Calculated properties

crystal & symmetry & system & theory & remark & result & lab value \\
\hline
wurtzite GaAs(11$\bar{2}$0) & P6$_3$mc & film thickness 8.0 Å & DFT-PBEsol & - & surface energy per unit area 0.60 J/m2 & GaAs (zinc-blende, F-43m): surface energy 0.86 J/m² ((110) face) \\
AgTi$_2$(001) & I4/mmm & film thickness 17.8 Å & PBE+rVV10L & - & electronic density of states near the Fermi level (within about 0.2 eV) 1.273 states/eV per atom & - \\
H$_4$MgCdO$_4$ & C2/m & 2D sheet, 1-layer slab & r²SCAN+D4 & doubtful & hole conductivity effective mass (directional harmonic mean) 1.208 mₑ & - \\
ZnHgCd$_2$S$_4$ & Amm2 & - & Stillinger-Weber (force field) & - & bulk modulus B 66 GPa & - \\
AlPtCo$_2$(100) & I4/mmm & film thickness 9.1 Å & DFT-PBEsol & - & E$_{vac}$ − E$_F$ 4.78 eV & - \\
AlInGa6P4As4 & P1 & - & PBE+D3(BJ) & - & average electron effective mass 0.07 mₑ & - \\
V$_2$CrTiO$_8$ & C2/m & - & SevenNet-0 (machine-learned potential) & doubtful: the cell and its end members may not have kept one structure & alloy formation enthalpy from the Cmcm parent compounds CrVO$_4$ and TiVO$_4$ 11.89 meV/atom & - \\
rock salt SnSe(110) & Fm$\bar{3}$m & film thickness 18.9 Å & DFT-r2SCAN & - & surface energy per unit area 0.31 J/m2 & - \\
PtWS$_3$Te & P3m1 & iron atom occupying a tungsten lattice site (Fe$_{\mathrm{W}}$), 1/4 substitution & DFT-PBE & - & electronic density of states near the Fermi level (within about 0.4 eV) 0.650 states/eV per atom; net μ$_{spin}$ per cell 0.000 Bohr magnetons; highest spin magnetic moment among all atomic sites 0.000 Bohr magnetons & - \\
ordered W$_{0.75}$Mo$_{0.25}$Si$_2$ & P2/m & germanium atom occupying a silicon lattice site (Ge$_{\mathrm{Si}}$) (site 4 of 4), 1/16 substitution & DFT-PBEsol & doubtful: it includes the strain energy of another functional's geometry & substitutional energy 0.76 eV & - \\
Na4Ag4SeSTe2 & I4mm & neutral Se-on-Ag antisite, 24-atom cell, from the pure elements & DFT-r2SCAN & - & defect formation enthalpy ΔH$_f$ 1.23 eV & - \\
rock-salt HfN & Fm-3m & neutral O interstitial, 32-atom cell & DFT-PBEsol & - & electronic density of states near the Fermi level (within about 0.4 eV) 0.301 states/eV per atom & - \\
Sc$_2$AgNaTe$_4$ & P4/mmm & bromine atom occupying a tellurium lattice site (Br$_{\mathrm{Te}}$) (next to 2 Ag and 4 Sc), 1/16 substitution & DFT-PBE & - & electronic density of states near the Fermi level (within about 0.4 eV) 0.304 states/eV per atom & - \\
rock salt ScN(001) & Fm$\bar{3}$m & film thickness 15.8 Å & DFT-PBE & - & E$_{vac}$ − E$_F$ 3.57 eV & - \\
TaTiBa$_2$O$_6$ & Cmmm & nitrogen atom occupying an oxygen lattice site (N$_{\mathrm{O}}$) (next to 2 Ti), 1/18 substitution & DFT-PBEsol & - & unit cell dimension a 8.076 angstrom; b 8.074 angstrom; c-axis length 4.050 angstrom; avg. dopant–NN distance (2 neighbors) 1.913 angstrom; relative change in volume per atom 0.541 % & - \\
rock salt CdO(001) & - & film thickness 11.9 Å & DFT-r2SCAN & - & ionization energy 5.07 eV & - \\
C49 HfSi2 & Cmcm & - & DFT-PBE & - & V/N 16.4 Å3/atom & volume 16.23 Å³/atom (diffraction) \\
Al5CuMoW & Cmmm, no. 65 & neutral N interstitial, +1.5% biaxial epitaxial strain on (110) (ordered-phase indexing), 32-atom simulation cell & DFT-PBE & - & maximum host-atom displacement 0.279 angstrom & - \\
AlMn$_2$Y$_2$Sb(010) & Amm2 & film thickness 7.9 Å & WC & - & net spin moment 0.82 μB/atom & - \\
SnGe$_2$ & P3m1 & indium atom occupying a tin lattice site (In$_{\mathrm{Sn}}$) (site 2 of 2), 1/8 substitution & DFT-PBEsol & - & unit cell dimension a 4.214 angstrom; c-axis length 10.40 angstrom; avg. dopant–NN distance (4 neighbors) 2.597 angstrom; relative change in volume per atom -0.167 % & - \\
Mo$_4$S$_3$Se$_3$Te$_2$ & P3m1 & neutral selenium-on-sulfur antisite (Se$_{\mathrm{S}}$) (site 1 of 3), 36-atom simulation cell, with respect to the elemental phases & PET-OMat-S+D3(BJ) (machine-learned potential) & - & defect formation enthalpy ΔH$_f$ 0.36 eV & - \\
3C-GaP & - & neutral vacant phosphorus site (Va$_{\mathrm{P}}$), 32-atom supercell, P-rich conditions & DFT-PBE & - & defect formation enthalpy ΔH$_f$ 3.51 eV & - \\
ordered Cd$_{0.5}$Zn$_{0.5}$O & P3m1 & neutral vacant oxygen site (Va$_{\mathrm{O}}$) (next to 3 Cd and 1 Zn), 36-atom simulation cell, with respect to the elemental phases & SevenNet-0 (machine-learned potential) & - & defect formation enthalpy ΔH$_f$ 2.47 eV & - \\
FeOCl-type ZrNI & - & 2D sheet, 1-layer slab & DFT (LDA) & - & CBM depth below vacuum 4.84 eV & - \\
Al$_2$CuCo & P4/mmm & zinc atom occupying an aluminum lattice site (Zn$_{\mathrm{Al}}$), 1/16 substitution & DFT-r2SCAN & doubtful: the cells may be in different spin or electronic states, so their differences needn't come from the stated change & electronic density of states near the Fermi level (within about 0.4 eV) 0.304 states/eV per atom; DOS spin polarization near E$_F$ 2.54 %; net μ$_{spin}$ per cell 4.628 Bohr magnetons; highest spin magnetic moment among all atomic sites 0.725 Bohr magnetons & - \\
Cu(001) & Fm$\bar{3}$m & film thickness 5.5 Å & DFT-r2SCAN & - & E$_{vac}$ − E$_F$ 4.64 eV & work function 4.59 eV (fcc, single crystal, (001) face) \\
WMoTe4 & Pmn21 & sheet, 2 layers & PBE+D3(BJ) & - & cleavage energy E$_{cl}$ 0.60 J/m2 & - \\
CsBr & I4/mmm & neutral hydrogen at an interstitial site (H$_{\mathrm{i}}$), -1.5% biaxial strain in the (001) plane, 32-atom supercell & DFT-HSE06 & - & calculated width of the largest electronic gap close to E$_F$ 3.860 eV; calculated gap between the highest occupied and lowest unoccupied levels 3.860 eV; net μ$_{spin}$ per cell 1 Bohr magnetons; highest spin magnetic moment among all atomic sites 0.363 Bohr magnetons & undoped CsBr (CsCl type, Pm-3m): band gap 7.3 eV (mostly low-temperature values) \\
rutile ZnF$_2$ & P4$_2$/mnm & neutral oxygen at an interstitial site (O$_{\mathrm{i}}$), 24-atom supercell, Zn-rich conditions & DFT (LDA) & doubtful: it includes the strain energy of another functional's geometry & defect formation enthalpy ΔH$_f$ 2.37 eV & - \\
KIr4O8 & I4/m & neutral Ir vacancy, 26-atom cell, from the pure elements & MACE-MPA-0 (machine-learned potential) & - & defect formation enthalpy ΔH$_f$ 1.16 eV & - \\
TaSi(0001) & P6$_3$/mmc & film thickness 14.8 Å & DFT-PBEsol & - & E$_{vac}$ − E$_F$ 4.79 eV & - \\
NbTiC$_2$ & R$\bar{3}$m & - & DFT-r2SCAN & - & unit cell dimension a 3.121 angstrom; c-axis length 15.25 angstrom & - \\